Calculated properties

When Zn5S2SeTe2 (No. 119) is calculated with DFT-PBE, the minimum optical phonon frequency ω_min at the Γ point (imaginary modes negative) is 39.87 cm^-1.
When zincblende GaN (No. 216) (uniaxial strain ε = -1.5% along [111]) is calculated with r2SCAN+D3(BJ), the computed direct band gap is 2.157 eV. Experimentally, unstrained GaN (zincblende, F-43m) has a band gap of 3.3 eV (0 K, direct).
We ran DFT (r2SCAN) on TlBiSe2 (No. 166) (3 GPa) (remark: doubtful: the gap is so narrow that the bands may be inverted) and found that its electron effective mass is 0.10 m₀.
We ran mBJ on Al2AsP (R3m) (+1.5% biaxial strain in the (11-20) plane, other dimensions held) and found that its computed energy gap is 2.01 eV.
When chalcopyrite AgAlSe2 (ε_biax = -1.5% in the (110) plane) is calculated with SCAN, the computed direct band gap is 1.594 eV. Measurements on unstrained AgAlSe2 (I-42d) find a band gap of 2.55 eV.
We ran MACE-MPA-0 (machine-learned potential) on LiHfZr2 (No. 25) (uniaxial strain ε = +1.5% along [001]) and found that its average volume per atom is 21.7 Å³/atom.
When ordered AlTe0.5Se0.5 (No. 160) ([11-20]–[0001] shear strain: +2.25%) is calculated with PBE+D3(BJ), the mean nearest-neighbour (NN) spacing is 2.547 Å, the min. Se–1NN distance is 2.504 Å and the first-shell Se bond distance (max.) is 2.506 Å.
When anti-NiAs-type NbN is calculated with DFT-PBEsol, the E_f is -1.36 eV per atom. In experiments on NbN (phase not stated), the formation enthalpy is -56.2 kcal/mol (298 K).
We ran SevenNet-0 (machine-learned potential) on ZrW2MoN4 (No. 10) (uniaxial strain ε = -0.8% along [100]) and found that its average volume per atom is 10.6 Å³/atom.
We ran rev-vdW-DF2 on Sn4C3Ge (No. 156) and found that its length of lattice vector a is 3.708 Å, its unit-cell edge length c is 12.77 Å, its mass per unit volume is 6.375 g/cm3, its mean nearest-neighbour (NN) spacing is 2.260 Å, its min. C–1NN distance is 2.203 Å and its first-shell C bond distance (max.) is 2.250 Å.
We ran HSE06@PBE on InAlPAs (No. 25) and found that its computed direct band gap is 1.482 eV.
We ran PBE0@PBE on a sheet of GaS (+1.5% biaxial strain in its plane) and found that its computed direct band gap is 3.744 eV.
When MgY2CrO6 (No. 14) is calculated with PBE+U, the length of lattice vector a is 5.289 Å, the unit-cell edge length b is 5.613 Å, the unit-cell edge length c is 9.263 Å and the conventional unit-cell parameter β is 124.8 deg.
When hcp Rh (P63/mmc) (+1.6% uniaxial strain along [11-20]) is calculated with MEAM (force field), the average volume per atom is 13.8 Å³/atom. In the lab, unstrained Rh (Fm-3m) shows a volume of 13.75 Å³/atom (diffraction).
When Hf3ZrSe5Te3 (No. 6) (ε_biax = -4.5% in the (001) plane) is calculated with PET-MAD-S 1.6+D3(BJ) (machine-learned potential), the average volume per atom is 25.5 Å³/atom.
When Ga3PAs2 (Imm2) is calculated with PBE0@PBE, the computed direct band gap is 2.366 eV.